According to r2SCAN meta-GGA, ferruccite (NaBF$_4$) (Cmcm) has an a-axis lattice constant of 6.786 Å, a b-axis length of 6.091 Å and a c of 6.785 Å. When it is measured, a = 6.842, b = 6.272, c = 6.795 Å (293 K, synchrotron powder XRD, on the paper's own axes). At the r2SCAN+D3 level, chalcopyrite CuInS$_2$ (remark: the highest of several in any direction) shows a zone-center LO phonon frequency of 345 1/cm. According to RPBE, hexagonal CsMnBr$_3$ (P6$_3$/mmc) has an elastic modulus C$_{33}$ of 28.3 GPa, an elastic modulus C$_{44}$ of 0.7 GPa and an elastic modulus C$_{66}$ of 4.1 GPa. In experiments on it, the C33 is 39.3 GPa (single crystal, 298 K, ultrasonic phase comparison) and the C44 is 2.9 GPa (single crystal, 298 K, ultrasonic phase comparison). At the r2SCAN+D3 level, tetragonal PtS shows a volume per atom of 18.4 Å3/atom. Experimentally, it has a volume of 18.36 Å³/atom (diffraction). According to RPBE, cubic Cu$_3$CdTi$_4$O$_{12}$ (Im-3) has a high-frequency relative permittivity of 10.4. According to revTPSS, rhombohedral Be$_2$SiO$_4$ (R-3) has an E$_{form}$ of -2.80 eV/atom. As measured, it has a formation enthalpy of -2117 kJ/mol (298 K, NIST-JANAF thermochemical tables). At the PBE+D3 level, spinel CdIn2O4 (Fd-3m) shows an a-axis lattice constant of 9.256 Å. Experiment gives CdIn2O4 (Fd-3m) a = 9.165 Å (spinel). At the PBE0 level, ilmenite FeTiO$_3$ (R-3) shows an a-axis lattice constant of 5.077 Å and a c of 14.126 Å. In the lab, it shows a = 5.088, c = 14.093 Å (ilmenite).